formula; space group; system; method; remark; work function Φ [eV]; measured
tetragonal RhCuAl2(110); P4/mmm, No. 123; d_slab = 8.4 Å; PBEsol; -; 4.8; -
monoclinic TiNbSi4(010); P21/m, No. 11; d_slab = 5.4 Å; r²SCAN+rVV10; -; 4.6; -
MnP-type iridium monosilicide(001); Pnma, No. 62; d_slab = 12.5 Å; PBEsol; -; 4.9; IrSi (Pnma): work function = 5.08 eV (photoemission in UHV)
PdNiGeSi; Pmm2; (110) surface, 7.0 Å film; PBE; -; 4.6; -
Fe2PtCo; Pmmm; (110) surface, 4.2 Å film; PBEsol; -; 4.9; -
monoclinic Hf6Al2CN(110); C2/m, No. 12; d_slab = 9.5 Å; revPBE; -; 2.7; -
cubic CdH2(111); Fm-3m, No. 225; d_slab = 17.5 Å; r2SCAN; doubtful: the cells may differ in a second way, such as a distortion that only some of them made, so their differences needn't come from the stated change; 4.0; -
orthorhombic ordered Zr0.5Ti0.5Si2(010); Amm2, No. 38; d_slab = 7.2 Å; LDA; -; 4.3; -
orthorhombic IrNiGeSi(110); Pmm2, No. 25; d_slab = 9.1 Å; PBEsol; -; 4.9; -
monoclinic NiBi2(001); C2/m, No. 12; d_slab = 10.9 Å; LDA; -; 4.2; -
rocksalt lead selenide(110); -; d_slab = 19.2 Å; LDA; -; 4.6; -
cubic YTh3(111); Pm-3m, No. 221; d_slab = 8.6 Å; r²SCAN+D3(BJ); -; 3.7; -
trigonal LiAg2(0001); P-3m1, No. 164; d_slab = 13.7 Å; PBEsol; -; 4.0; -
Ti; P6/mmm; (11-20) surface, 11.3 Å film; PBEsol; -; 4.5; Ti (P63/mmc): work function = 4.33 eV
palladium; -; (001) thin film, thickness ≈ 10 Å; PBE; -; 5.1; -
HfTiSi4; F222; (110) surface, 8.5 Å film; PBE; -; 4.1; -
tetragonal TiHfCN(110); P4/mmm, No. 123; d_slab = 6.7 Å; PBE; -; 3.1; -
monoclinic NbSnS4; P2/m, No. 10; 2D sheet, number of layers: 1; PBE+D3(BJ); -; 5.7; -
monoclinic TiGeSi(001); P2/c, No. 13; d_slab = 12.1 Å; PBE; -; 4.7; -
tetragonal ordered Hf0.5Zr0.5C(110); P4/mmm, No. 123; d_slab = 6.9 Å; rev-vdW-DF2; -; 4.0; -
tetragonal Ir2ZnB2(101); I4/mmm, No. 139; d_slab = 8.7 Å; PBE; -; 4.5; -
orthorhombic Ba2CuO3(010); Immm, No. 71; d_slab = 6.2 Å; PBE+D3(BJ); -; 3.1; -
rock-salt VC; Fm-3m; (001) surface, 10.3 Å film; r2SCAN; -; 4.2; VC (Fm-3m): work function = 3.85 eV (298 K)
ordered PtGe0.5Si0.5; -; (100) thin film, ca. 7 Å thick, in the ordered crystal's own setting, outermost Ge sites occupied by Zr; PBEsol; -; 4.1; -
PdIn; -; (110) thin film, t ≈ 14 Å, outermost In atoms replaced with Mg; PBEsol; -; 4.4; -
tetragonal LaAgAl3(100); I4mm, No. 107; d_slab = 10.9 Å; LDA; -; 4.1; -
hexagonal TiIn(11-20); P-6m2, No. 187; d_slab = 4.6 Å; PBE; -; 3.9; -
ScBiSb2Te6; -; neutral Bi_Te (site 5 of 6) in a sheet, periodic cell with 20 atoms; PBEsol; doubtful; 5.4; -
orthorhombic IrPtGeSi(100); Pmn21, No. 31; d_slab = 7.2 Å; optB88-vdW; -; 5.1; -
tetragonal ThCu2Si2(100); P4/nmm, No. 129; d_slab = 6.1 Å; r²SCAN+SOC; -; 4.1; -
θ-tantalum nitride(11-20); P-6m2, No. 187; d_slab = 4.4 Å; r2SCAN; -; 4.3; TaN (phase not stated): work function = 4.3 eV (film, approximate, gate metal)
rocksalt scandium monosulfide(110); Fm-3m, No. 225; d_slab = 3.6 Å; PBEsol; -; 3.2; -